Simulation summary

TaNbTi$_{2}$Al$_{12}$ in Pmmm, no. 47
functional: PET-OMat-S (machine-learned potential)
lowest optical phonon frequency at Γ (imaginary shown as negative): 130.8 1/cm

Mg$_{2}$SnGeO$_{6}$ in R3, no. 146
functional: SevenNet-0 (machine-learned potential)
lowest optical phonon frequency at Γ (imaginary shown as negative): 158.4 1/cm

3C-SiC in F-43m, +1% biaxial strain in the (111) plane
functional: DFT (PBEsol)
lowest optical phonon frequency at Γ (imaginary shown as negative): 766.0 1/cm
mean high-frequency relative permittivity: 7.122
orientationally averaged refractive index in the long-wavelength limit: 2.669
birefringence (n$_{e}$ − n$_{o}$): -0.017
experiment: unstrained SiC (3C, F-43m): electronic permittivity = 6.5; unstrained SiC (α (4H or 6H)): size of the birefringence = 0.043 (single crystal, at 589 nm); unstrained SiC (β, F-43m): refractive index = 2.63 (at 589 nm)

Al$_{2}$NP in R3m, no. 160, biaxially strained by -2% in the (0001) plane
functional: PET-OMat-S+D3(BJ) (machine-learned potential)
lowest optical phonon frequency at Γ (imaginary shown as negative): 196.8 1/cm

La2O2Te in I4/mmm, +2% biaxial strain in the (001) plane, other dimensions held
functional: DFT (PBE)
lowest optical phonon frequency at Γ (imaginary shown as negative): 53.41 1/cm
mean high-frequency relative permittivity: 7.007

AuC$_{6}$ in P6/mmm, no. 191
functional: PET-OMAD-S (machine-learned potential)
lowest optical phonon frequency at Γ (imaginary shown as negative): -48.75 1/cm

Tl2SnCl6 in Fm-3m
functional: DFT (PBE)
lowest optical phonon frequency at Γ (imaginary shown as negative): -35.53 1/cm
mean high-frequency relative permittivity: 3.523
orientationally averaged refractive index in the long-wavelength limit: 1.877
birefringence (n$_{e}$ − n$_{o}$): 0.000
experiment: refractive index = 1.886 (powder, at 589 nm, grain immersion in white light)

W$_{3}$MoSe$_{4}$Te$_{4}$ in Cm, no. 8
functional: MACE-MPA-0+D3(BJ) (machine-learned potential)
lowest optical phonon frequency at Γ (imaginary shown as negative): 20.67 1/cm

wurtzite SiGe in P63mc, -4.5% uniaxial strain along [11-20], other dimensions held
functional: GFN1-xTB (tight binding)
lowest optical phonon frequency at Γ (imaginary shown as negative): 55.72 1/cm

Hg2Mg2S3Se in P3m1
functional: PET-OMat-S (machine-learned potential)
lowest optical phonon frequency at Γ (imaginary shown as negative): 16.03 1/cm

Au$_{2}$CuSn$_{3}$ in P6$_{3}$/mmc, no. 194
functional: PET-MAD-S 1.6 (machine-learned potential)
lowest optical phonon frequency at Γ (imaginary shown as negative): 27.52 1/cm

Sn$_{3}$Ge$_{2}$Pb in Imm2, no. 44
functional: PET-OMat-S (machine-learned potential)
lowest optical phonon frequency at Γ (imaginary shown as negative): 27.87 1/cm